DFT results

crystal  symmetry  system  experiment  method  remark  IP [eV]
ordered Mg0.25Zn0.75S0.5Se0.5 (11-20) surface  P3m1  10.0-Å-thick slab  -  HSE06@PBE  -  6.56
Ga3As2Sb (100) surface  C2  18.5-Å-thick slab  -  HSE06@PBE  -  5.03
rock-salt LiCl (110) surface  Fm-3m  3.6-Å-thick slab  -  PBE+D3  -  7.17
CuPt-ordered GaInAs2  R3m  (11-20) surface, 6.2 Å film  -  HSE06  -  5.35
ordered PbS0.5Se0.5 (11-20) surface  R-3m  4.3-Å-thick slab  -  PBE  -  4.82
ordered AlAs0.5Sb0.5 (11-20) surface  R3m  6.3-Å-thick slab  -  optB88-vdW  -  5.28
1T-HfSe2  -  sheet, number of layers: 3  -  LDA  -  5.66
BN  P-6m2  sheet, 1 layer  -  LDA  -  6.18
SnZnSe2  R3m  sheet, 1L  -  r2SCAN  doubtful  6.46
ordered ZnSe0.5Te0.25S0.25 (100) surface  I-42m  8.5-Å-thick slab  -  r2SCAN  -  4.69
ordered AlP0.5As0.5 (110) surface  Pmn2_1  13.6-Å-thick slab  -  PW91  -  5.51
chalcopyrite CuGaSe2  I-42d  (110) surface, 7.9 Å film  -  PBEsol  -  5.18
Li3PS4 (100) surface  I-42m  13.9-Å-thick slab  -  PW91  -  5.76
ordered HfSSe0.5Te0.5  -  sheet  -  HSE03  -  5.18
ZnSnN2 (11-20) surface  P3m1  6.8-Å-thick slab  -  LDA  -  5.55
ordered SnS0.5Se1.5  P2_1/m  sheet, number of layers: 3  -  rev-vdW-DF2  doubtful  6.25
Mg3P2 (11-20) surface  P-3m1  8.3-Å-thick slab  -  PBEsol+D3  -  4.22
ordered In0.5Ga0.5Se  -  Pb on the In site (Pb_In) in a sheet, substitution level 1/8  -  PBEsol+D3  doubtful  4.64
Sb2SSeTe  R3m  sheet, 1L  -  HSE06  doubtful  6.17
α-CuInSe2 (110) surface  -  4.1-Å-thick slab  CuInSe2 (I-42d): ionisation energy = 5.65 eV (single crystal, (011) face, photoelectron spectroscopy)  revPBE+D3  -  5.16
B2NP  R3m  (11-20) surface, 5.8 Å film  -  rVV10  -  5.47
AlTaO4 (010) surface  Pbcn  5.6-Å-thick slab  -  HSE06@PBE  -  8.78
ordered ZnS0.5Se0.5 (11-20) surface  R3m  7.8-Å-thick slab  -  RPBE  -  5.76
SnSi2 (100) surface  I4_1/amd  4.1-Å-thick slab passivated with hydrogen  -  PBEsol  -  4.71
chalcopyrite ZnSnSb2 (110) surface  -  8.9-Å-thick slab  -  HSEsol  -  4.90
monoclinic ZrO2  P21/c  (001) surface, 7.8 Å film  -  HSE06@PBE  -  8.37
LuTaO4  P2/c  (001) surface, 5.2 Å film  -  PBE  -  6.73
Al2GaP2As (11-20) surface  P3m1  3.9-Å-thick slab  -  PBE  -  5.74
MgSiO3 (100) surface  C2/m  10.4-Å-thick slab  -  HSE06@PBE  -  7.93
ordered Mg0.5Zn0.5Se (11-20) surface  P3m1  8.3-Å-thick slab  -  PBE0@PBE  -  7.07
ordered Sc0.75Al0.25N (010) surface  P2_1/m  6.2-Å-thick slab  -  SCAN  -  3.77
α-PbF2 (010) surface  -  7.7-Å-thick slab  -  revTPSS  -  6.52